1. hexagonal Fe3Ge: DFT (PBEsol) density of states within about 0.2 eV of the Fermi level 0.715 states/eV per atom, spin polarisation near the Fermi level -26.52 %, largest spin moment on one atom 2.122 μB [measured: ordered moment 2 μB (hexagonal kagome, Mn3Sn type, for Fe)]
2. NiO2 (nickel oxide) (P63mc), isolated sheet, 3 layers thick: optPBE-vdW ionization potential 8.31 eV
3. ordered Mg0.2Zn0.8S0.6Te0.4 (11-20) surface (R3m), 8.0-Å-thick slab: OFR2 electron affinity 3.44 eV
4. rock-salt ZrN (Fm-3m), (001) surface, 9.1 Å film: AM05 work function 1.90 eV [measured: ZrN (Fm-3m): work function 3.9 eV]
5. ZrNbGa intermetallic (I4/mmm), Cd_{Ga} center, substitution level 1/10: BEEF-vdW density of states within about 0.4 eV of the Fermi level 0.819 states/eV per atom
6. Ba4SrAu2O8 (barium strontium gold oxide) (I4/mmm), Sr_{Ba}^{0} center, 30-site supercell: r2SCAN+D4 calculated widest gap near the Fermi level 1.625 eV, calculated gap between filled and empty levels 1.625 eV
7. ordered Hf0.8Zr0.2Se1.6Te0.4, V_{Se}^{0} center (site 8 of 8) in a sheet, 30-site supercell: MS1 work function 4.68 eV
8. NaLiZnSe2 (sodium lithium zinc selenide) (C2/m), (110) surface plane, 7.6-Å-thick slab: HSE06 hybrid DFT ionization potential 5.89 eV